{"formula": "InGaSe3", "sg": "P6_3/mmc", "xc": "r2SCAN meta-GGA", "volume [Å³/atom]": 24.9}
{"formula": "CsLaTi2S6", "sg": "P-6m2", "case": "under an applied pressure of 3 GPa", "xc": "PW91", "volume [Å³/atom]": 21.5}
{"formula": "CdZnSeTe", "sg": "R3m", "case": "(10-10) biaxial strain, ε = -2.4%", "xc": "Stillinger-Weber (force field)", "volume [Å³/atom]": 27.1}
{"formula": "CdHgSSe", "sg": "P3m1", "xc": "PBE+D3(BJ)", "volume [Å³/atom]": 27.3}
{"formula": "WTeO6", "sg": "P4/mmm", "xc": "SevenNet-0 (machine-learned potential)", "volume [Å³/atom]": 14.1}
{"formula": "ZrTi3O8", "sg": "C222", "xc": "GFN1-xTB (tight binding)", "volume [Å³/atom]": 10.8}
{"formula": "Au5Zn", "sg": "R32", "xc": "DFT (PBE)", "volume [Å³/atom]": 17.6}
{"formula": "elemental iron (Fe)", "sg": "I4/mmm", "case": "(001) biaxial strain, ε = -1%", "xc": "MACE-MPA-0 (machine-learned potential)", "volume [Å³/atom]": 10.2, "experiment": "unstrained Fe (Im-3m): volume 11.73 Å³/atom (diffraction)"}
{"formula": "BST 50/50 (BaSrTi2O6)", "sg": "Imm2", "xc": "PET-OMat-S (machine-learned potential)", "volume [Å³/atom]": 13.0}
{"formula": "VRuSi", "sg": "F-43m", "xc": "PET-OMat-S (machine-learned potential)", "volume [Å³/atom]": 15.5}
{"formula": "AgFeOS", "sg": "R3m", "xc": "PET-OMat-S (machine-learned potential)", "remark": "doubtful: it relaxed to a cell whose proportions differ from the given one's by over 8%", "volume [Å³/atom]": 14.8}
{"formula": "Hf2Zr4C3N3", "sg": "Cm", "xc": "r2SCAN meta-GGA", "volume [Å³/atom]": 12.4}
{"formula": "Rb2Se3", "sg": "Cmc2_1", "xc": "vdW-DF-C09", "volume [Å³/atom]": 32.1, "experiment": "volume 34.02 Å³/atom (diffraction)"}
{"formula": "AlCu", "sg": "P4/mmm", "case": "(110) biaxial strain, ε = -2%", "xc": "r2SCAN meta-GGA", "volume [Å³/atom]": 12.6, "experiment": "unstrained AlCu (C2/m): volume 14.03 Å³/atom (diffraction)"}
{"formula": "Si4GeSn3", "sg": "P2", "xc": "GFN1-xTB (tight binding)", "volume [Å³/atom]": 24.8}
{"formula": "AgAuO", "sg": "P4/mmm", "case": "at 2.5 GPa", "xc": "PW91", "volume [Å³/atom]": 15.9}
{"formula": "CdHg4S5", "sg": "I-4m2", "case": "+3% uniaxial strain along [110]", "xc": "PET-OMat-S (machine-learned potential)", "volume [Å³/atom]": 26.9}
{"formula": "KLiNb2O6", "sg": "R32", "case": "under an applied pressure of 6 GPa", "xc": "DFT (PBEsol)", "volume [Å³/atom]": 11.4}
{"formula": "La2Ag2Ti3O10", "sg": "I4/mmm", "xc": "DFT-LDA", "volume [Å³/atom]": 11.8, "experiment": "volume 12.43 Å³/atom (diffraction)"}
{"formula": "HfTa3C4", "sg": "C2/m", "case": "(100) biaxial strain, ε = +2%", "xc": "PET-OMat-S (machine-learned potential)", "volume [Å³/atom]": 11.8}
{"formula": "MgSnSb2", "sg": "Ima2", "xc": "PBE+D3", "volume [Å³/atom]": 27.6}
{"formula": "MgCo6Si6", "sg": "P6/mmm", "xc": "r2SCAN meta-GGA", "volume [Å³/atom]": 11.6}
{"formula": "Ni8GeSi7", "sg": "Cm", "case": "(001) biaxial strain, ε = -0.8%", "xc": "PET-OMAD-S (machine-learned potential)", "volume [Å³/atom]": 11.9}
{"formula": "BaSrNb2O6", "sg": "P4/mmm", "xc": "DFT (PBE)", "volume [Å³/atom]": 13.7}